Simulation summary

With MACE-MPA-0 (machine-learned potential), we obtain for NiZrGeAs [P4/nmm] a C44 of 100.9 GPa, a Voigt-Reuss-Hill Poisson ratio ν_VRH of 0.257, a longitudinal wave velocity of the polycrystalline aggregate of 5.686 km s⁻¹, a transverse acoustic velocity v_T in polycrystalline form of 3.251 km s⁻¹ and a Debye temperature from elastic wave velocities of 424.3 K.
Calculations on LuScO2 [No. 166] with DFT-PBEsol yield a C44 of 51.37 GPa and a Voigt-Reuss-Hill Poisson ratio ν_VRH of 0.303.
Calculations on NaAgGa2Te4 [I-42m] with DFT-PBEsol yield a C44 of 7.52 GPa, a maximum zone-centre phonon frequency ω_max of the modelled cell of 227.6 cm^-1, a Voigt-Reuss-Hill Poisson ratio ν_VRH of 0.389, a longitudinal wave velocity of the polycrystalline aggregate of 3.098 km s⁻¹, a transverse acoustic velocity v_T in polycrystalline form of 1.323 km s⁻¹ and a Debye temperature from elastic wave velocities of 140.9 K.
With SevenNet-0 (machine-learned potential), we obtain for ScAg3Zn2 [P63/mmc] a C44 of 10.27 GPa, a Voigt-Reuss-Hill Poisson ratio ν_VRH of 0.422, a longitudinal wave velocity of the polycrystalline aggregate of 3.539 km s⁻¹, a transverse acoustic velocity v_T in polycrystalline form of 1.301 km s⁻¹ and a Debye temperature from elastic wave velocities of 169.0 K.
With MACE-MPA-0 (machine-learned potential), we obtain for ordered Cd0.5Zn0.5Te [No. 156] a C44 of 12.57 GPa, a Voigt-Reuss-Hill Poisson ratio ν_VRH of 0.328, a longitudinal wave velocity of the polycrystalline aggregate of 3.312 km s⁻¹, a transverse acoustic velocity v_T in polycrystalline form of 1.676 km s⁻¹ and a Debye temperature from elastic wave velocities of 174.0 K.
Calculations on chalcopyrite AgAlTe2 with DFT-r2SCAN yield a C44 of 24.31 GPa, a Voigt-Reuss-Hill Poisson ratio ν_VRH of 0.333, a longitudinal wave velocity of the polycrystalline aggregate of 3.671 km s⁻¹, a transverse acoustic velocity v_T in polycrystalline form of 1.836 km s⁻¹ and a Debye temperature from elastic wave velocities of 195.9 K.
Calculations on Ba5Au2O8 [No. 139] with SevenNet-l3i5+D3(BJ) (machine-learned potential) yield a C44 of 27.88 GPa, a Voigt-Reuss-Hill Poisson ratio ν_VRH of 0.315, a longitudinal wave velocity of the polycrystalline aggregate of 4.077 km s⁻¹, a transverse acoustic velocity v_T in polycrystalline form of 2.120 km s⁻¹ and a Debye temperature from elastic wave velocities of 270.7 K.
With DFT-HSE06, we obtain for HfNi6Zn [No. 187] (remark: doubtful) a C44 of 56.50 GPa, a Voigt-Reuss-Hill Poisson ratio ν_VRH of 0.354, a longitudinal wave velocity of the polycrystalline aggregate of 4.806 km s⁻¹, a transverse acoustic velocity v_T in polycrystalline form of 2.284 km s⁻¹ and a Debye temperature from elastic wave velocities of 333.1 K.
Calculations on FrNa2Cu3P2 [No. 166] with PET-MAD-S 1.6 (machine-learned potential) yield a C44 of 12.79 GPa, a Voigt-Reuss-Hill Poisson ratio ν_VRH of 0.276, a longitudinal wave velocity of the polycrystalline aggregate of 3.430 km s⁻¹, a transverse acoustic velocity v_T in polycrystalline form of 1.908 km s⁻¹ and a Debye temperature from elastic wave velocities of 219.5 K.
With PET-OMat-S (machine-learned potential), we obtain for Sc5Ir4In [No. 123] a C44 of 58.33 GPa, a Voigt-Reuss-Hill Poisson ratio ν_VRH of 0.280, a longitudinal wave velocity of the polycrystalline aggregate of 4.295 km s⁻¹, a transverse acoustic velocity v_T in polycrystalline form of 2.375 km s⁻¹ and a Debye temperature from elastic wave velocities of 299.1 K.
Calculations on Sr5Sb4O15 [No. 164] with MACE-MPA-0 (machine-learned potential) yield a C44 of 7.22 GPa, a maximum zone-centre phonon frequency ω_max of the modelled cell of 744.5 cm^-1 and a Voigt-Reuss-Hill Poisson ratio ν_VRH of 0.378.
With PET-OMat-S (machine-learned potential), we obtain for Sn2Si4CGe5 [R3] a C44 of 38.09 GPa, a Voigt-Reuss-Hill Poisson ratio ν_VRH of 0.249, an empirically estimated Vickers hardness of 6.216 GPa, a longitudinal wave velocity of the polycrystalline aggregate of 5.162 km s⁻¹, a transverse acoustic velocity v_T in polycrystalline form of 2.985 km s⁻¹ and a Debye temperature from elastic wave velocities of 353.6 K.
Calculations on wurtzite ZnO [P63mc] with CHGNet 0.3.0 (machine-learned potential) yield a C44 of 29.96 GPa, a Voigt-Reuss-Hill Poisson ratio ν_VRH of 0.378, a longitudinal wave velocity of the polycrystalline aggregate of 5.496 km s⁻¹, a transverse acoustic velocity v_T in polycrystalline form of 2.435 km s⁻¹ and a Debye temperature from elastic wave velocities of 353.5 K. As measured, it has a C44 of 44 GPa (wurtzite, 298 K), a Poisson's ratio of 0.357 (wurtzite, single crystal, 293 K, Hill average from single-crystal constants, ultrasonic pulse), a longitudinal speed of sound of 6.4 km/s (zincite), a transverse speed of sound of 2.833 km/s (wurtzite, single crystal, 293 K, Hill average from single-crystal constants, ultrasonic pulse) and a Debye temperature of 414 K (calorimetric, T→0 limit from published cryogenic heat capacities).
Calculations on Mg3Bi2 [R-3c] with PET-MAD-S 1.6 (machine-learned potential) yield a C44 of 12.60 GPa, a Voigt-Reuss-Hill Poisson ratio ν_VRH of 0.281, a longitudinal wave velocity of the polycrystalline aggregate of 3.107 km s⁻¹, a transverse acoustic velocity v_T in polycrystalline form of 1.714 km s⁻¹ and a Debye temperature from elastic wave velocities of 185.2 K. Experiment gives Mg3Bi2 (P-3m1) a longitudinal speed of sound of 3.12 km/s (polycrystal, resonant ultrasound spectroscopy), a transverse speed of sound of 1.52 km/s and a Debye temperature of 175 K (single crystal, calorimetric, T^3 term of low-temperature heat capacity).
Calculations on BaMgZn2 [R-3m] with PET-OMat-S (machine-learned potential) yield a C44 of 5.95 GPa and a Voigt-Reuss-Hill Poisson ratio ν_VRH of 0.343.
Calculations on ordered Cd0.8Hg0.2Se0.2Te0.8 [No. 82] with DFT-PBEsol yield a C44 of 19.96 GPa, a Voigt-Reuss-Hill Poisson ratio ν_VRH of 0.353, a longitudinal wave velocity of the polycrystalline aggregate of 3.164 km s⁻¹, a transverse acoustic velocity v_T in polycrystalline form of 1.509 km s⁻¹ and a Debye temperature from elastic wave velocities of 157.6 K.